How well do first-principles methods describe KCu4S3 (P4/mmm)?

### Resistivity at 300 K
| source | value | notes |
|---|---|---|
| DFT (r2SCAN) | 82.17 μΩ cm | calculated |
| DFT (PBEsol) | 64.39 μΩ cm | calculated |
| lab | 244 μΩ cm | polycrystal, 298 K, conductivity, pressed pellet |

### Band gap
| source | value | notes |
|---|---|---|
| WC | 0.00 eV | calculated |
| HISS | 0.00 eV | calculated |
| DFT (r2SCAN) | 0.00 eV | calculated |
| DFT-LDA | 0.00 eV | calculated |
| optB88-vdW | 0.00 eV | calculated |
| DFT (PBEsol) | 0.00 eV | calculated |
| MS-PBEl | 0.00 eV | calculated |
| revTPSS | 0.00 eV | calculated |
| OFR2 | 0.00 eV | calculated |
| r2SCAN+rVV10 | 0.00 eV | calculated |
| SCAN | 0.00 eV | calculated |
| DFT (PBE) | 0.00 eV | calculated |
| hybrid DFT (HSE06) | 0.00 eV | calculated |
| HSE03 | 0.00 eV | calculated |
| lab | 0 eV | metallic, no gap |

### Lattice constant c
| source | value | notes |
|---|---|---|
| DFT (r2SCAN) | 9.314 Å | calculated |
| DFT (PBEsol) | 9.192 Å | calculated |
| lab | 9.262 Å | KCu4S3 type |
| lab | 9.28 Å | KCu4S3 type, single crystal, X-ray diffraction |

### Density
| source | value | notes |
|---|---|---|
| DFT (PBEsol) | 4.829 g/cm³ | calculated |
| DFT (r2SCAN) | 4.68 g/cm³ | calculated |
| DFT (PBE) | 4.53 g/cm³ | calculated |
| HSEsol | 4.77 g/cm³ | calculated |
| r2SCAN+rVV10 | 4.78 g/cm³ | calculated |
| lab | 4.565 g/cm³ | tetragonal, X-ray density |

### Mean speed of sound
| source | value | notes |
|---|---|---|
| DFT (r2SCAN) | 2.39 km/s | calculated |
| lab | 2.098 km/s | polycrystal, ultrasonic measurement |
| lab | 2.208 km/s | polycrystal, ultrasonic measurement |

### Lattice constant a
| source | value | notes |
|---|---|---|
| DFT (PBEsol) | 3.814 Å | calculated |
| DFT (r2SCAN) | 3.852 Å | calculated |
| lab | 3.899 Å | KCu4S3 type |